Computed values

## K2NiF4 [I4/mmm]
DFT (PBEsol) results
volume per atom: 15 Å^3/atom
experiment: volume 14.99 Å³/atom (diffraction)

## AlMg14Sb [P-6m2], biaxially strained by -2.4% in the (10-10) plane
DFT (PBE) results
volume per atom: 22 Å^3/atom